{"formula": "polar Pca2₁ phase of HfO2 with 12.5 cat.% Gd and compensating vacancies on 3.12% of O sites", "case": "(111) layer biaxially strained by +2%, one Hf28Gd4O62 quasirandom cell, no configurational averaging", "xc": "r²SCAN+rVV10", "remark": "not checked against measurements", "a-axis lattice constant [Å]": 5.286, "cell length b [Å]": 5.114, "cell parameter c [Å]": 5.144}
{"formula": "Sc-substituted wurtzite AlN (41.7% cation-site substitution)", "case": "(0001) layer biaxially strained by +1%, one Al28Sc20N48 quasirandom cell, no configurational averaging", "xc": "DFT (LDA)", "remark": "not checked against measurements", "a-axis lattice constant [Å]": 3.335, "cell parameter c [Å]": 4.728}
{"formula": "wurtzite GaN co-doped with Sr (8.33% of cation sites) and Si (8.33% of cation sites)", "case": "σ = 0, single SQS configuration, Ga40Sr4Si4N48", "xc": "hybrid DFT (HSE06)", "remark": "not checked against measurements", "a-axis lattice constant [Å]": 3.223, "cell parameter c [Å]": 5.247}
{"formula": "layered hexagonal (held flat) Al0.67Sc0.33N with Ca on 18.8% of the cation sites and compensating vacancies on 6.25% of the N sites", "case": "stress-free, one quasi-random Al23Sc16Ca9N45 cell", "xc": "r²SCAN+rVV10", "remark": "not checked against measurements", "a-axis lattice constant [Å]": 3.552, "cell parameter c [Å]": 4.465}
{"formula": "Pca21-phase HfO2 with Ce on 6.25% of cation sites, the Ce dopants taking adjacent cation planes normal to the polar phase's c axis in succession", "case": "Hf30Ce2O64 cell at its equilibrium lattice parameters", "xc": "r²SCAN+rVV10", "a-axis lattice constant [Å]": 5.252, "cell length b [Å]": 5.048, "cell parameter c [Å]": 5.071}
{"formula": "polar orthorhombic (space group No. 29) Hf0.5Zr0.5O2 with Ge on 6.25% of cation sites and uncompensated V_O on 1.56% of the O sublattice", "case": "σ = 0, single SQS configuration, Hf15Zr15Ge2O63", "xc": "DFT (r2SCAN)", "remark": "not checked against measurements", "a-axis lattice constant [Å]": 5.285, "cell length b [Å]": 5.036, "cell parameter c [Å]": 5.083}
{"formula": "wurtzite GaN co-doped with Zn (16.7% of cation sites) and Ti (16.7% of cation sites)", "case": "σ = 0, single SQS configuration, Ga32Zn8Ti8N48", "xc": "DFT (r2SCAN)", "remark": "not checked against measurements", "a-axis lattice constant [Å]": 3.217, "cell parameter c [Å]": 5.194}
{"formula": "polar orthorhombic (Pca21) HfO2 with Fe on 18.8% of the cation sites and compensating vacancies on 4.69% of the O sites", "case": "stress-free, one quasi-random Hf26Fe6O61 cell", "xc": "DFT (r2SCAN)", "remark": "not checked against measurements", "a-axis lattice constant [Å]": 5.207, "cell length b [Å]": 5.014, "cell parameter c [Å]": 5.045}
{"formula": "wurtzite GaN co-doped with Be (12.5% of cation sites) and Si (12.5% of cation sites)", "case": "σ = 0, single SQS configuration, Ga36Be6Si6N48", "xc": "hybrid DFT (HSE06)", "remark": "not checked against measurements", "a-axis lattice constant [Å]": 3.110, "cell parameter c [Å]": 5.059}
{"formula": "perovskite-phase SrTiO3 with 2 scandium substituted for titanium and 1 oxygen vacancy for every 8 formula units", "case": "most stable of the arrangements considered, mechanically free, symmetry Pm, pseudocubic a, b, c from shortest to longest", "xc": "DFT (LDA)", "remark": "not checked against measurements; its symmetry isn't settled", "a-axis lattice constant [Å]": 3.878, "unit-cell dimension b [Å]": 3.898, "unit-cell edge length c [Å]": 3.914, "cell volume divided by the number of formula units [Å3]": 59.17, "mean metal–anion–metal bridging angle between octahedra [degrees]": 166.8, "max. cell-angle deviation from 90° [degrees]": 0.1}
{"formula": "wurtzite AlN with Yb on 33.3% of the cation sites", "case": "stress-free, one quasi-random Al32Yb16N48 cell", "xc": "r²SCAN+rVV10", "remark": "not checked against measurements", "a-axis lattice constant [Å]": 3.322, "cell parameter c [Å]": 5.121}
{"formula": "Sc-substituted wurtzite GaN (50% cation-site substitution)", "case": "(0001) layer biaxially strained by +1%, one Ga24Sc24N48 quasirandom cell, no configurational averaging", "xc": "DFT (LDA)", "remark": "not checked against measurements", "a-axis lattice constant [Å]": 3.392, "cell parameter c [Å]": 4.904}
{"formula": "hexagonal BaGe3", "sg": "No. 194", "xc": "DFT (r2SCAN)", "cell parameter a [Å]": 6.872, "cell parameter along the c axis [Å]": 5.084, "lab value": "a = 6.829, c = 5.03 Å (293 K, powder XRD)"}
{"formula": "Ruddlesden-Popper Ca2ZrO4", "case": "(001) film at +2% biaxial strain, space group Pbca, the ideal Ruddlesden-Popper cell's axes a ≤ b", "xc": "r²SCAN+rVV10", "remark": "not checked against measurements", "a-axis lattice constant [Å]": 4.131, "unit-cell dimension b [Å]": 4.131, "unit-cell edge length c [Å]": 11.579, "cell volume divided by the number of formula units [Å3]": 98.80, "mean metal–anion–metal bridging angle between octahedra [degrees]": 148.5}
{"formula": "polar Pca2₁ phase of HfO2 with 6.25 cat.% La and compensating vacancies on 1.56% of O sites", "case": "σ = 0, single SQS configuration, Hf30La2O63", "xc": "hybrid DFT (HSE06)", "remark": "not checked against measurements", "a-axis lattice constant [Å]": 5.280, "cell length b [Å]": 5.062, "cell parameter c [Å]": 5.108}
{"formula": "Hf0.5Zr0.5O2 (polar orthorhombic, No. 29) doped with Y and Ta on 12.5% and 12.5% of the cation sites respectively", "case": "σ = 0, single SQS configuration, Hf12Zr12Y4Ta4O64", "xc": "DFT (PBEsol)", "remark": "not checked against measurements", "a-axis lattice constant [Å]": 5.253, "cell length b [Å]": 5.052, "cell parameter c [Å]": 5.077}